Calculated properties

Compound & Symmetry & System & Functional & Remark & Result & observed \\
\hline
greenockite (cadmium sulfide) & - & -2.25% [1-100] uniaxial strain, lateral dimensions fixed & HISS+SOC & without LO-TO splitting & highest zone-center phonon 317 cm⁻¹ & CdS (F-43m): highest zone-centre phonon 246 cm⁻¹ (film, 4.1 nm, 100 K, in situ resonant Raman) \\
scandium yttrium oxide ScYO3 & R-3 & cell parameters taken from ScInO3 & r2SCAN meta-GGA & - & mean distance to the nearest neighbour 2.062 Å; mean distance from the Y site to its 6 nearest neighbours 2.241 Å & - \\
Cd2Mg3S3Se2 & Imm2 & - & PET-OMAD-S (machine-learned potential) & - & formation energy -1.0 eV per atom & - \\
hafnium titanium nitride Hf2TiN & Cmmm & - & HSE06 hybrid DFT & - & volume 16 Å³ per atom & - \\
TiNiCuAl & F-43m & +1% biaxial strain in the (001) plane, other dimensions held & GGA-PBEsol & - & density of states within about 0.2 eV of the Fermi level 0.522 states/eV per atom; mean Fermi velocity 3.118 10⁵ m/s; energy relative to the unstrained cell 2.773 meV/atom; mean in-plane stress, positive in tension 3.362 GPa & - \\
Mg2Cd2Se3S & P1 & - & r2SCAN meta-GGA & - & highest zone-centre vibration of the computed cell 344.7 cm⁻¹; energy of mixing from MgCdS2 and MgCdSe2 in the P1 structure 2.112 meV/atom & - \\
intermetallic Y3PdHg2 & P-3m1 & - & HSE06 hybrid DFT & - & formation energy -0.7 eV per atom & - \\
normal spinel Mg2TiO4 & Fd-3m & - & r2SCAN meta-GGA & - & volume 10 Å³ per atom & - \\
intermetallic MnCoNiCd & F-43m & - & GGA-PBEsol & - & density of states within about 0.2 eV of the Fermi level 0.746 states/eV per atom; mean Fermi velocity 2.392 10⁵ m/s; spin polarisation near the Fermi level 10.71 %; shear modulus (Hill average) 57.36 GPa; Young's modulus (Hill average) 153.7 GPa; elastic constant C11 193.1 GPa & - \\
titanium germanide TiGe & P213 & - & r2SCAN-L & - & volume 16 Å³ per atom & - \\
BaPtSeO6 & P312 & - & MS1 & - & volume 15 Å³ per atom & - \\
Ga3AlP2Sb2 & Cmm2 & - & BLYP & without LO-TO splitting & highest zone-center phonon 344 cm⁻¹ & - \\
intermetallic SrNiAu2 & R3m & - & PET-OMat-S (machine-learned potential) & - & bulk modulus 56 GPa & - \\
Zn3Se2Te & P3m1 & - & GGA-PBEsol & - & bulk modulus 59 GPa & - \\
cesium potassium sodium antimonide CsKNaSb & P-3m1 & - & DD-r2SCANH & - & computed smallest direct gap 1.420 eV & - \\
intermetallic Ca2Co3Au & R-3m & (10-10) in-plane biaxial strain of -1% & PBEsol+DMFT & - & computed band gap 0.0 eV & - \\
AgMn2InTe4 & I-42m & - & DFT-LDA & - & largest spin moment on one atom 3.991 μB & - \\
beta-gold monoselenide & - & +1.5% [001] uniaxial strain, lateral dimensions fixed & HSE06+D3(BJ) & - & energy relative to the unstrained cell 0.885 meV/atom; uniaxial stress, positive in tension 0.898 GPa & - \\
intermetallic Au3Zn & I4/mmm & - & GGA-PBEsol & without LO-TO splitting & highest zone-center phonon 149 cm⁻¹ & - \\
K3InBr4 & I4/mmm & +1.2% biaxial strain in the (001) plane & HSE06 hybrid DFT & - & computed smallest direct gap 3.192 eV & - \\
barium scandium oxide BaScO3 & Pm-3m & - & HSE03+SOC & - & volume 15 Å³ per atom & - \\
cadmium mercury zinc selenide CdHg3ZnSe5 & Imm2 & external pressure of 2 GPa & r2SCAN meta-GGA & - & lattice constant a 4.224 Å; lattice constant b 4.224 Å; lattice constant c 30.23 Å; density 7.231 g/cm³; mean distance to the nearest neighbour 2.578 Å & - \\
Zr2Si2TeSe & P4mm & - & HSE06 hybrid DFT & - & bulk modulus 64 GPa & - \\
intermetallic YNiAuZn & R3m & (0001) in-plane biaxial strain of +0.75% & MS-PBEl & - & density of states within about 0.2 eV of the Fermi level 0.563 states/eV per atom; mean Fermi velocity 5.468 10⁵ m/s; energy relative to the unstrained cell 1.175 meV/atom; mean in-plane stress, positive in tension 1.403 GPa & - \\
Ba2CuO2I & R-3m & - & GGA-PBEsol & - & lowest optical phonon at the zone centre (negative if imaginary) 43.84 cm⁻¹; mean electronic relative permittivity 4.212; mean lattice thermal conductivity at 300 K 3.170 W/(m K); lattice thermal conductivity across the c axis at 300 K 3.407 W/(m K); lattice thermal conductivity along the c axis at 300 K 2.698 W/(m K); mean lattice thermal conductivity at 300 K with a single isotope of each element 3.180 W/(m K) & - \\
intermetallic La6InAgZn4 & I4/mmm & - & DFT-LDA & - & density of states within about 0.4 eV of the Fermi level 0.990 states/eV per atom & - \\
HfCu2 & P6/mmm & - & HISS & - & volume 15 Å³ per atom & - \\
Hf2W2CN2 & Imm2 & - & HSE06 hybrid DFT & - & formation energy -0.6 eV per atom & - \\
InAl3P3Sb & P3m1 & - & LAK & - & formation energy -0.5 eV per atom & - \\
intermetallic CaCu4Tl & F-43m & - & mBEEF & - & density of states within about 0.2 eV of the Fermi level 0.456 states/eV per atom & - \\
RbNa2SbO4 & I-42m & +2% biaxial strain in the (001) plane & r2SCAN meta-GGA & - & lowest optical phonon at the zone centre (negative if imaginary) 101.4 cm⁻¹; mean electronic relative permittivity 2.697; long-wavelength refractive index (mean over directions) 1.642; birefringence (extraordinary less ordinary index) 0.016 & - \\
beryllium zinc sulfide BeZn2S3 & Imm2 & - & GGA-PBEsol & - & lowest optical phonon at the zone centre (negative if imaginary) 93.40 cm⁻¹; mean electronic relative permittivity 5.849; long-wavelength refractive index (mean over directions) 2.418 & - \\